With M06-SX, we obtain for WO3 (tungsten trioxide) in P-421m, no. 113 a computed electronic band gap of 3.0 eV. Experimentally, WO3 (P21/c) has a band gap of 2.8 eV (approximate).

Calculations on V3HgN2 in P63/mmc, no. 194 with DFT-PBEsol yield a computed electronic band gap of 0.0 eV.

With HSEsol, we obtain for SbGa2NAs2 in Imm2, no. 44 a computed electronic band gap of 0.0 eV.

With SOGGA, we obtain for TaNb3W2Mo6 in Immm, no. 71 (at 9 GPa) a computed electronic band gap of 0.0 eV.

Calculations on Hf2SnSSe5 in P3m1, no. 156 (-2% biaxial strain in the (0001) plane) with HSE06+D3 yield a computed electronic band gap of 0.9 eV.

With DFT-HSE06, we obtain for TiBi2Sb in Cmc21 (on the lattice of HfBi2Sb) a computed electronic band gap of 0.0 eV.

Calculations on Ba4Se3 in C2/m, no. 12 (on the lattice of Sr4Se3) with DFT-HSE06 yield a computed electronic band gap of 0.0 eV.

Calculations on Rb2NaAuH6 in I4/mmm, no. 139 with TPSSh yield a computed electronic band gap of 3.1 eV.

With WC, we obtain for Cs2CAs2 in I4/mmm a computed electronic band gap of 1.4 eV.

With r2SCAN+D4, we obtain for C7H6N4S in P-1 a computed electronic band gap of 2.2 eV.

With DFT-r2SCAN, we obtain for KLiCd3O4 in Cm, no. 8 (on the lattice of KLiZn3O4) a computed electronic band gap of 1.2 eV.

Calculations on RbTlAg2Te2 in P-3m1, no. 164 with DFT-HSE06 yield a computed electronic band gap of 1.1 eV.

With DFT-PBEsol, we obtain for CdAlNO in Pmc21, no. 26 (on the lattice of ZnAlNO) a computed electronic band gap of 1.2 eV.

With LAK, we obtain for B-Ta2O5 in C2/c (-4.5% uniaxial strain along [100]) a computed electronic band gap of 4.1 eV. As measured, unstrained Ta2O5 (Amm2) has a band gap of 4.0 eV (powder, diffuse reflectance).

With B1WC, we obtain for KFeO6Cl in P312, no. 149 (at 5 GPa) a computed electronic band gap of 2.4 eV.

With HSE12s, we obtain for BaIrO2 in Cmcm, no. 63 a computed electronic band gap of 0.0 eV.